Computed values

We ran hybrid DFT (HSE06) on NiTeS2 (#166) and found that its computed band gap is 0.00 eV.

We ran MACE-MPA-0 (machine-learned potential) on Ni2Nb3 (#139) (remark: without LO-TO splitting) and found that its highest zone-center phonon frequency is 212 cm-1.

When neutral antisite scandium on the indium sublattice in AlIn2Sc3 (#123) (24-atom cell, from the pure elements) is calculated with TM (remark: doubtful: it includes the strain energy of another functional's geometry), the formation energy is 0.84 eV.

When the FeBaTeO6(11-20) surface (#149) (5.1 Å film) is calculated with DFT (r2SCAN), the mean distance to the nearest neighbour is 1.901 Å, the distance between the film's outermost nuclei is 4.528 Å and the shortest distance between two atoms is 1.649 Å.

When a substitutional niobium impurity at the titanium site in AlCoMoTi (#216) (12.5% Nb) is calculated with DFT (r2SCAN), the density of states within about 0.4 eV of the Fermi level is 0.640 states/eV per atom, the spin polarisation near the Fermi level is 1.18 %, the net spin moment of the cell is 29.86 μB and the largest spin moment on one atom is 1.852 μB.

We ran DFT (r2SCAN) on the InCu2Ag2(10-11) surface (#166) (10.0 Å film) and found that its density of states within about 0.2 eV of the Fermi level is 0.279 states/eV per atom.

We ran BEEF-vdW on the (010) surface of Y2ZnSn (P21/m) (8.4 Å film) and found that its density of states within about 0.2 eV of the Fermi level is 0.977 states/eV per atom.

We ran HISS on a neutral silicon vacancy defect in a sheet of Ti2SiAsTe2 (24-atom cell) and found that its density of states within about 0.4 eV of the Fermi level is 0.360 states/eV per atom.

We ran SevenNet-l3i5 (machine-learned potential) on the VTi2HfO8(010) surface (#71) (9.8 Å film) and found that its surface energy is 0.48 J/m2.

When Rh5FeMg4 (#123) is calculated with DFT (PBEsol), the lowest optical phonon at the zone centre (negative if imaginary) is 70.34 cm⁻¹.

We ran vdW-DF-cx on the (110) surface of WNi3Zn2 (P4/mmm) (7.5 Å film) and found that its work function is 4.78 eV.

When Al8YCa3 (#156) is calculated with DFT (PBEsol), the density of states within about 0.4 eV of the Fermi level is 0.528 states/eV per atom.

We ran DFT (PBEsol) on a neutral scandium vacancy defect (site 2 of 2) in HfSc2MgN4 (#10) (32-atom cell) and found that its density of states within about 0.4 eV of the Fermi level is 0.363 states/eV per atom.

Measurements on bulk ZrBaO3 (perovskite, Pm-3m) find a band gap of 5.0 eV (powder, optical spectroscopy). We ran hybrid DFT (HSE06) on the ZrBaO3(10-10) surface (#167) (6.8 Å film) and found that its computed band gap is 5.22 eV.

When a substitutional niobium impurity at the tantalum site in AlIrTcTa (#216) (12.5% Nb) is calculated with DFT (PBEsol), the density of states within about 0.4 eV of the Fermi level is 0.096 states/eV per atom.

We ran DFT (PBEsol) on neutral antisite copper on the lutetium sublattice in Cu2LuLaO2Se2 (#99) (32-atom cell, from the pure elements) and found that its formation energy is 7.12 eV.

In experiments on undoped ZnCu2GeSe4 (tetragonal), the band gap is 1.63 eV. When a substitutional titanium impurity at the copper site in stannite ZnCu2GeSe4 (1 in 8) is calculated with hybrid DFT (HSE06) (remark: doubtful: the moment doesn't fit the electron count, so bands are partly filled on this k-mesh), the computed widest gap near the Fermi level is 0.304 eV, the computed gap between filled and empty levels is 0.000 eV, the net spin moment of the cell is 2.25 μB and the largest spin moment on one atom is 1.448 μB.

We ran DFT (PBEsol) on the CuPt5Mg4(101) surface (#123) (11.6 Å film) and found that its surface energy is 1.98 J/m2.

When the Pt3Mn(0001) surface (#194) (6.8 Å film) is calculated with DFT (r2SCAN), the work function is 5.23 eV.

When neutral antisite sodium on the lanthanum sublattice in LaSr2NaS4 (#10) (32-atom cell) is calculated with MN15, the computed gap between filled and empty levels is 0.000 eV.

When the (11-20) surface of VHf2TaC4 (R-3m) (7.9 Å film) is calculated with r²SCAN+SOC (remark: doubtful: it includes the strain energy of another functional's geometry), the surface energy is 3.40 J/m2.

When ZnBe2Se3 (#9) is calculated with DFT (r2SCAN), the formation energy is -0.90 eV/atom.

We ran hybrid DFT (HSE06) on BiInRbCsI6 (#146) and found that its formation energy is -1.07 eV/atom.

When the W2VGeSi5(100) surface (#42) (4.5 Å film) is calculated with HISS, the density of states within about 0.2 eV of the Fermi level is 0.367 states/eV per atom.

We ran MACE-MPA-0 (machine-learned potential) on the IrCuS2(100) surface (#10) (5.9 Å film) and found that its surface energy is 0.93 J/m2.

When a neutral N vacancy (site 1 of 4) in Ga3B5N4As4 (Cm) (32-atom cell, from the pure elements) is calculated with DFT (r2SCAN) (remark: doubtful), the formation energy is 1.83 eV.

When a neutral copper vacancy defect in Cu2ScLuO2Se2 (#99) (32-atom cell, from the pure elements) is calculated with optB86b-vdW (remark: doubtful: it includes the strain energy of another functional's geometry), the formation energy is -0.05 eV.

We ran PET-OMAD-S (machine-learned potential) on Cu4Ti3Si4 (#71) and found that its bulk modulus is 146 GPa.

We ran WC on a neutral yttrium vacancy defect in a sheet of InYI6 (32-atom cell) and found that its net spin moment of the cell is 3 μB and its largest spin moment on one atom is 0.461 μB.

We ran hybrid DFT (HSE06) on a substitutional gallium impurity at the silicon site (site 4 of 4) in Sn4Si4CGe7 (#1) (1 in 8) and found that its substitution energy is 0.03 eV.

We ran DFT (r2SCAN) on Co6Hf3B3Si2Ge (#42) and found that its formation energy is -0.58 eV/atom.

We ran DFT (PBEsol) on a neutral zirconium vacancy defect (site 2 of 2) in V2Zr3HfN6 (#2) (24-atom cell) (remark: doubtful: it relaxed to a cell whose proportions differ from the given one's by over 8%) and found that its density of states within about 0.4 eV of the Fermi level is 0.330 states/eV per atom, its spin polarisation near the Fermi level is 4.89 %, its net spin moment of the cell is 0.595 μB and its largest spin moment on one atom is 0.670 μB.